Simulation summary

TiHfBaEuO6 in F-43m, -3% isotropic strain within the (001) plane / CHGNet 0.3.0+D3(BJ) (machine-learned potential) / average volume per atom 12.8 Å³/atom
ThCr2Si2-type Co2BaAs2 / DFT (PBE) / average volume per atom 20.0 Å³/atom
diamond (carbon) / RPBE / average volume per atom 5.8 Å³/atom [measured: volume = 5.67 Å³/atom (303 K, diffraction)]
PdNi in P-3m1 / DFT-LDA / average volume per atom 12.3 Å³/atom
Ti3Co3Si2Ge in P-6, -2% biaxial strain in the (0001) plane / DFT (PBE) / average volume per atom 12.9 Å³/atom
MgSO in R3 / PBE+D3(BJ) / average volume per atom 13.3 Å³/atom
AlB5N6 in P-6m2 / PET-OMat-S+D3(BJ) (machine-learned potential) / average volume per atom 10.5 Å³/atom
TaNa2SbO6 in R-3, at a pressure of 9 GPa / SevenNet-0+D3(BJ) (machine-learned potential) / average volume per atom 11.1 Å³/atom
Nb7MoN8 in Pmm2, +0.8% biaxial strain in the (010) plane / DFT (PBE) / average volume per atom 10.8 Å³/atom
PbGe in F-43m / DFT (PBE) / average volume per atom 33.4 Å³/atom
stishovite (silica), +3% strain applied along the [110] axis / BKS (force field) / average volume per atom 7.8 Å³/atom [measured: unstrained SiO2 (P42/mnm): volume = 7.76 Å³/atom (diffraction)]
yttrium niobate in P-4m2, at a pressure of 20 GPa / DFT-LDA / average volume per atom 10.2 Å³/atom [measured: YNbO4 (C2/c) at ambient pressure: volume = 12.36 Å³/atom (diffraction)]
Ga3RhLa in I4mm / DFT (PBEsol) / average volume per atom 19.5 Å³/atom
β-copper aluminum oxide, +2% isotropic strain within the (010) plane / rigid-ion Morse (force field) (remark: doubtful: it relaxed to a cell whose proportions differ from the given one's by over 8%) / average volume per atom 9.4 Å³/atom [measured: unstrained CuAlO2 (R-3m): volume = 10.04 Å³/atom (diffraction)]
Ag2Sc in I4/mmm / PET-OMat-S (machine-learned potential) / average volume per atom 19.0 Å³/atom
Pd4Ni2Ge3 in Amm2 / DFT-LDA / average volume per atom 13.5 Å³/atom